Computed values

| Compound | Space group | Case | Functional | Remark | Volume [Å³ per atom] | experimental value |
|---|---|---|---|---|---|---|
| NaAg3I4 | P-43m | - | PBEsol | - | 35.9 | - |
| barium silver oxide BaAg<sub>2</sub>O<sub>2</sub> | I4<sub>1</sub>/amd, tetragonal | - | r2SCAN | - | 18.5 | - |
| Sr-Fe-Pb-Bi compound SrFePbBi | I4/mmm, tetragonal | - | PBEsol | not the ground state | 27.1 | - |
| simple cubic bismuth | - | pressurized to 0.5 GPa | r2SCAN | - | 34.2 | Bi (R-3m) at ambient pressure: volume = 35.39 Å³/atom (diffraction) |
| barium scandium tin oxide BaSc<sub>2</sub>SnO<sub>6</sub> | R32, rhombohedral | - | PBEsol | - | 13.3 | - |
| ordered Nb<sub>0.5</sub>Ta<sub>0.5</sub>Al<sub>3</sub> | C2/m, monoclinic | (001) biaxial strain, ε = -1% | PBE | - | 15.8 | - |
| Sr2ZrRuO6 | I4/m | -2% biaxial strain in the (001) plane | PBEsol | - | 12.4 | - |
| ordered HgTe<sub>0.5</sub>S<sub>0.5</sub> | Fmmm, orthorhombic | pressurized to 4 GPa | PET-OMat-S (machine-learned potential) | - | 24.5 | - |